Simulation summary

Crystal	Symmetry	Case	Functional	Result	observed
monoclinic Bi1 Cu16 Hg8 I1 Si7 Te31	Cm	-	HSEsol	theoretical energy band gap 0.82 eV	-
(10-1)-oriented monoclinic La2 Mg2 O12 Sb1 Sr2 Ta1 surface	P2$_1$	-	r2SCAN	γ$_{surf}$ 1.49 J m⁻²	-
rhombohedral Al6 Ga1 Sb7	R3	-	r²SCAN+rVV10	calculated density 4.42 g/cc; E$_{compound}$ − E$_{competing}$ phases 1 meV per atom; cohesive energy 3.45 eV/atom	-
LaY8Al15N24	P1	no spin	r²SCANh	atomic volume 12.7 Å³/atom	-
orthorhombic Ag1 As1 Na2	Cmme	-	r²SCAN+rVV10	atomic volume 22.9 Å³/atom	Ag1 As1 Na2 (C2221): volume = 22.60 Å³/atom (diffraction)
monoclinic Cs1 P2 Si3	C2/m	-	r²SCAN+rVV10	weighted surface energy γ̄ (Wulff shape) 0.56 J m⁻²; area fraction of the dominant facet family in the Wulff shape 50 %; flatness of the minimum-surface-energy crystal shape 2.25; elongation of the equilibrium crystal habit 1.11; Wulff shape sphericity Ψ 0.80; formation energy ΔE$_f$ for a 5 nm crystallite -0.217 eV/atom	-
MgZnTe2	P3m1	-	the study of doping limits (r²SCAN+rVV10, against HSE06's band edges)	n-type doping limit below the conduction band minimum 0.08 eV	-
tetragonal Bi2 Mg1 O4	P4/ncc	ISPIN = 1	HSE06	formation enthalpy -1.46 eV/atom	-